Calculated properties

| formula | symmetry | system | method | volume [Å³ per atom] | experimental value |
|---|---|---|---|---|---|
| SiO2 | P6422 | - | PET-OMAD-S (machine-learned potential) | 13.9 | volume 13.23 Å³/atom (diffraction) |
| GeSiCSn | P3m1 | - | GGA-PBEsol | 18.3 | - |
| BaSe6Sn2Sr | Imm2 | - | MACE-MPA-0 (machine-learned potential) | 29.7 | - |
| Ni20Al3B6 | Fm-3m | - | GGA-PBE | 9.9 | - |
| cuprite (cuprous oxide) | - | - | GGA-PBEsol | 12.6 | volume 12.97 Å³/atom (diffraction) |
| C2TiV | R-3m | - | PET-OMAD-S (machine-learned potential) | 9.2 | - |
| O4TiW | I-4m2 | biaxially strained by +3% in the (001) plane | rSCAN | 11.5 | - |
| NiPt2 | Fm-3m | - | revPBE | 16.2 | - |
| calcium iridate | Cmcm | biaxially strained by +0.8% in the (001) plane | SevenNet-l3i5 (machine-learned potential) | 11.8 | unstrained CaIrO3 (Cmcm): volume 11.34 Å³/atom (298 K, diffraction) |
| InNi6Pb | Pmm2 | - | GGA-PBE | 13.3 | - |
| Mg2S4Sn | Pnma | uniaxial strain ε = -1.2% along [010] | MACE-MPA-0 (machine-learned potential) | 22.1 | - |
| Mo2SeTe3 | P3m1 | - | rev-vdW-DF2 | 24.0 | - |
| hcp thulium | P6_3/mmc | uniaxial strain ε = -1% along [11-20] | PET-OMat-S (machine-learned potential) | 30.3 | unstrained Tm (P63/mmc): volume 30.27 Å³/atom (diffraction) |
| AlCNbTi | P6_3mc | - | GGA-PBEsol | 13.9 | - |
| Cd3HgSe4 | P3m1 | - | PET-OMAD-S (machine-learned potential) | 28.3 | - |
| O4TaTi | I-4m2 | - | GGA-PBE | 12.7 | - |
| cubic lead antimonate | - | - | GGA-PBE | 14.5 | volume 12.78 Å³/atom (diffraction) |
| AlC2CdZr4 | P-6m2 | - | MACE-MPA-0 (machine-learned potential) | 17.9 | - |
| FeCoPdAu | Pmmm | - | EAM (force field) | 13.7 | - |
| TaVCrC | P-3m1 | at 3 GPa | LDA | 11.6 | - |
| TiAl3-type Ga3Ta | - | biaxially strained by -1% in the (001) plane | GGA-PBEsol | 15.3 | unstrained Ga3Ta (I4/mmm): volume 16.05 Å³/atom (diffraction) |
| AlAsBiP | Pmm2 | pressure: 1 GPa | GGA-PBEsol | 26.7 | - |
| CdFe2O6Si | P-3m1 | - | PET-OMat-S (machine-learned potential) | 11.4 | - |
| ScGaO3 | R32 | +1% biaxial strain in the (0001) plane | CHGNet 0.3.0 (machine-learned potential) | 11.1 | - |
| B7N6Sb | I-4m2 | - | GGA-PBEsol | 7.5 | - |
| Sr2SnPbO6 | P4/mmm | at 4 GPa | r²SCAN | 13.9 | - |
| ScY | P-6m2 | uniaxial strain ε = -0.75% along [0001] | GGA-PBEsol | 27.2 | - |
| MoS2Se2W | P-6m2 | biaxially strained by +3% in the (0001) plane | PBE+D3(BJ) | 19.4 | - |
| Cd4SSe2Te | P3m1 | P3m1-type order, 30% pairs of dissimilar atoms | Stillinger-Weber (force field) | 28.4 | - |
| BeO2Zn | P3m1 | - | SevenNet-0 (machine-learned potential) | 9.6 | - |
| Ag2Li | P2/m | uniaxial strain ε = +1% along [010] | SevenNet-l3i5 (machine-learned potential) | 16.8 | - |
| Eu2Ga2Mg | P4/mbm | - | PBE+U | 28.0 | - |